First-principles data

* Y6Mg23Ga (Fm-3m): DFT (r2SCAN) electron–phonon coupling constant λ 0.25, percentage of the electron-phonon coupling constant λ from the three lowest branches 15 %, superconducting critical temperature T$_{c}$ 0.00 K, anisotropic superconducting transition temperature 0.00 K, electronic heat capacity coefficient renormalised by electron-phonon coupling 40 mJ/(K² mol of formula units), density of states at the Fermi level for both spins 0.45 per eV per atom
* AlAsTe (Pca2$_{1}$): DFT (r2SCAN) lattice vibrational free energy at 50 K 32 meV per atom, lattice vibrational free energy at 100 K 28 meV per atom, lattice vibrational free energy at 200 K 9 meV per atom, lattice vibrational free energy at 298 K -20 meV per atom, lattice vibrational free energy at 600 K -153 meV per atom, lattice vibrational free energy at 1000 K -388 meV per atom
* CaSi(PO$_{4}$)$_{2}$ (C2/m): DFT (r2SCAN) electron Fröhlich coupling constant 4.09, binding energy of the electron polaron 216 meV, conduction-band polaron mass 1.4 m_e, Fröhlich α (holes) 8.10, mean longitudinal optical phonon energy 50 meV
* Mn$_{3}$TeO$_{6}$ (R$\bar{3}$), absolute temperature 600 K: r2SCAN+U phonon frequency at which cumulative κ$_{lat}$ reaches 50% of the total 62 1/cm, phonon frequency at which cumulative κ$_{lat}$ reaches 90% of the total 161 1/cm
* OsTe2 (Pnnm): HSE06 with spin–orbit coupling electrical conductivity per relaxation time σ/τ of the undoped material at 600 K 0.00017 ×10¹⁸ per Ω m s, electrical conductivity per relaxation time σ/τ of the undoped material at 900 K 0.0099 ×10¹⁸ per Ω m s
* Na$_{5}$OsO$_{6}$ (C2/m): DFT (r2SCAN) (remark: without LO-TO splitting) maximum zone-center phonon frequency (no LO-TO splitting) 737 1/cm
* LaInO3 (P63/mmc): DFT (r2SCAN) ε$_{s}$ 19.3; vs experiment: LaInO3 (orthorhombic perovskite, Pnma): static permittivity = 23.7 (single crystal)
* ThCu$_{2}$ (P6/mmm): DFT (r2SCAN) average volume per atom 19.2 Å^3/atom; vs experiment: volume = 19.02 Å³/atom (diffraction)
* Rb$_{2}$SeO$_{4}$ (Pnma): DFT (r2SCAN) root mean square displacement (RMSD) of Rb along the crystallographic a axis at 298 K 0.136 Å, r.m.s. amplitude of vibration of rubidium parallel to the b axis at 298 K 0.154 Å, root-mean-square displacement of rubidium along the c axis at 298 K 0.148 Å, root mean square displacement (RMSD) of Se along the crystallographic a axis at 298 K 0.111 Å, r.m.s. amplitude of vibration of selenium parallel to the b axis at 298 K 0.121 Å, root-mean-square displacement of selenium along the c axis at 298 K 0.113 Å
* NiV(BO$_{3}$)$_{2}$ (P$\bar{1}$): r2SCAN+U mean phonon frequency ⟨ω⟩ for Ni atoms 216 1/cm, mean phonon frequency ⟨ω⟩ for V atoms 319 1/cm, mean phonon frequency ⟨ω⟩ for B atoms 875 1/cm, mean phonon frequency ⟨ω⟩ for O atoms 530 1/cm
* V$_{2}$GaC MAX phase, absolute temperature 600 K: DFT (r2SCAN) median phonon mean free path for heat conduction 13 nm, median group velocity v$_{g}$ of the heat carriers 3.1 km/s, median relaxation time τ of the heat carriers 4.2 ps
* SnGeSi2 (I-42d), at 300 K: DFT (r2SCAN) cubic force at classical thermal amplitudes (% of harmonic) 15, four-phonon percentage of the total scattering rate of heat-carrying phonons 10, tunnelling contribution as a percentage of thermal conductivity 0.00